Simulation summary

Ti₃CoPt₂Si₃ (P3m1, No. 156), +2% biaxial strain in (0001), no Poisson relaxation by GGA-PBEsol => N(E) within ~0.2 eV of E_F 0.597 states/eV per atom, E_strained − E_unstrained 12.36 meV per atom, mean biaxial stress (tension positive) 6.157 GPa
GdNiO₂ (R3̄m, No. 166) by MGGAC => N(E) within ~0.2 eV of E_F 1.108 states/eV per atom, average electron speed at the Fermi level 0.881 10⁵ m/s, spin polarization ratio near the Fermi energy 100 %, largest on-site spin moment 6.781 μB
PdAl₂Br₄Cl₂ (I4/mmm, No. 139) by GGA-PBEsol => N(E) within ~0.2 eV of E_F 0.301 states/eV per atom
Au₄InSb₃ (Cmmm, No. 65), (010) biaxial strain, ε = -0.75% by r²SCAN => N(E) within ~0.2 eV of E_F 0.451 states/eV per atom, E_strained − E_unstrained 1.540 meV per atom, mean biaxial stress (tension positive) -1.310 GPa
RuAl2B2 (P4/mbm) by HSE => N(E) within ~0.2 eV of E_F 0.137 states/eV per atom, G_Hill 124.7 GPa, modulus of elasticity (Hill average) 316.3 GPa, C11 544.2 GPa, C12 99.16 GPa, C13 86.65 GPa
Rh₄Fe (R3̄m, No. 166), at 12 gigapascals by r²SCAN => N(E) within ~0.2 eV of E_F 1.149 states/eV per atom, spin polarization ratio near the Fermi energy -13.05 %, largest on-site spin moment 3.029 μB
Pd₂InTe (P6̄m2, No. 187) by WC => N(E) within ~0.2 eV of E_F 0.517 states/eV per atom, average electron speed at the Fermi level 5.194 10⁵ m/s
LaZnAl (P6₃mc, No. 186), +3.38% shear, axes [112̄0] and [11̄00] by HSE (remark: doubtful: the average over energy may be far from the value at the Fermi level itself, and can even change the other way) => N(E) within ~0.2 eV of E_F 0.112 states/eV per atom
P (Pm-3m) by r²SCAN => N(E) within ~0.2 eV of E_F 0.290 states/eV per atom, average electron speed at the Fermi level 16.57 10⁵ m/s
Fe₃IrSi₄ (R3, No. 146) by DFT-LDA => N(E) within ~0.2 eV of E_F 0.806 states/eV per atom, spin polarization ratio near the Fermi energy 20.20 %, largest on-site spin moment 0.394 μB
CaPdP (P6₃/mmc, No. 194), (101̄0) biaxial strain, ε = -2% by SCAN => N(E) within ~0.2 eV of E_F 0.592 states/eV per atom
Zr6Cr (R-3) by GAM => N(E) within ~0.2 eV of E_F 1.385 states/eV per atom
omega-phase Ti, [0001] axis strained uniaxially by +1% by rMS-RPBEl (remark: doubtful: the average over energy may be far from the value at the Fermi level itself, and can even change the other way) => N(E) within ~0.2 eV of E_F 0.879 states/eV per atom
Pb₂GeZnTe₄ (Cmmm, No. 65) by r²SCAN => N(E) within ~0.2 eV of E_F 0.095 states/eV per atom
Ru₄CoAu₄ (I4/mmm, No. 139) by r²SCAN => N(E) within ~0.2 eV of E_F 0.783 states/eV per atom, spin polarization ratio near the Fermi energy -17.66 %, largest on-site spin moment 2.210 μB
RuCo₄Al₅ (Cmmm, No. 65) by r²SCAN => N(E) within ~0.2 eV of E_F 0.245 states/eV per atom
GeHfS2Te2 (P-3m1) by vdW-DF-C09 => N(E) within ~0.2 eV of E_F 0.294 states/eV per atom
Zr2TiWN4 (C2/m) by GGA-PBEsol => N(E) within ~0.2 eV of E_F 0.340 states/eV per atom
CaFe₅ (P6/mmm, No. 191) by BEEF-vdW => N(E) within ~0.2 eV of E_F 1.081 states/eV per atom, spin polarization ratio near the Fermi energy -35.46 %, largest on-site spin moment 2.428 μB
LuFe2 (Fd-3m) by GGA-PBEsol => N(E) within ~0.2 eV of E_F 0.870 states/eV per atom, spin polarization ratio near the Fermi energy 19.61 %, largest on-site spin moment 1.612 μB [measured: ordered moment 1.67 μB (for Fe, polarized neutron scattering)]
PtNiCu₃Al₅ (P4mm, No. 99) by vdW-DF-C09 => N(E) within ~0.2 eV of E_F 0.224 states/eV per atom
AuAg₂Se₂ (C2/m, No. 12) by r²SCAN => N(E) within ~0.2 eV of E_F 0.140 states/eV per atom
ReCl₆ (P3̄1m, No. 162) by r²SCAN => N(E) within ~0.2 eV of E_F 0.491 states/eV per atom, spin polarization ratio near the Fermi energy 99.76 %, largest on-site spin moment 0.933 μB
Fe2Si (P-3m1), -0.8% uniaxial strain along [0001] by OFR2 => N(E) within ~0.2 eV of E_F 0.467 states/eV per atom, spin polarization ratio near the Fermi energy 77.51 %, largest on-site spin moment 2.569 μB